Measurements on MoB2 (P6/mmm) find a volume of 8.36 Å³/atom (diffraction). According to PET-OMAD-S (machine-learned potential), MoB2 in Pmmn has a V/N of 9.3 A^3/atom. At the PBEsol+DMFT level, intermetallic HfRuIrAl in F-43m shows a highest long-lived on-site d-electron moment in the paramagnetic (PM) phase of 0.000 μB and a largest instantaneous d-shell magnetic moment of 1.405 μB. Measurements on BP (F-43m) find a volume of 11.77 Å³/atom (diffraction). According to GFN1-xTB (tight binding), BP in R-3m has a V/N of 12.1 A^3/atom. According to DFT-HSE06, Mg3BN3 in P63/mmc (-0.5% biaxial strain in the (11-20) plane) has a calculated bandgap energy of 2.54 eV. According to MACE-MPA-0 (machine-learned potential), intermetallic FeCo3Al2 in P4/mmm has a V/N of 11.7 A^3/atom. At the DFT-r2SCAN level, magnesium zinc oxide (Mg3ZnO4) in P4/mmm shows a mean κ_lat (T = 300 K) of 22.04 W/m·K, a basal-plane (⊥ c) lattice thermal conductivity at T = 300 K of 24.58 W/m·K, a c-axis component of the lattice thermal conductivity tensor at 300 K of 16.97 W/m·K and a Tr(κL)/3 at 300 K with zero isotopic mass variance of 22.87 W/m·K. At the DFT-r2SCAN level, MnP-type WP (+1% (010) biaxial strain) (remark: without LO-TO splitting) shows an ω_max(Γ) of 415 cm^-1. According to PET-OMAD-S (machine-learned potential), intermetallic MoZn2Al in P4/mmm has an enthalpy of formation of -0.12 eV atom⁻¹. According to SOGGA, Y3Zn2 in Cmmm has a V/N of 24.3 A^3/atom. At the MACE-MPA-0 (machine-learned potential) level, Au5GeSb in P4/mmm (remark: without LO-TO splitting) shows an ω_max(Γ) of 140 cm^-1. At the DFT (LDA) level, zirconium lead oxide (ZrPbO4) in I4_1md shows a me* of 0.28 m0. At the DFT-r2SCAN level, potassium rhodium selenide (KRhSe2) in R3m shows a harmonic average of the effective mass of holes over crystal directions of 1.419 m0.